We ran r²SCAN on BiSeO (I4/mmm, No. 139) and found that its V/N is 20.7 Å³ per atom.
In the lab, unstrained C18H8N4O2 (C2/m) shows a volume of 10.04 Å³/atom (296 K, diffraction). When C18H8N4O2 (C2/m, No. 12) (-1% uniaxial strain along [100]) is calculated with rVV10, the V/N is 9.6 Å³ per atom.
When NbWMoS6 (Cm) is calculated with r2SCAN+rVV10, the V/N is 18.4 Å³ per atom.
In experiments on unstrained ZrS (P4/nmm), the volume is 19.88 Å³/atom (diffraction). When ZrS (P4/nmm, No. 129) (+1% uniaxial strain along [100]) is calculated with MACE-MPA-0 (machine-learned potential), the V/N is 18.2 Å³ per atom.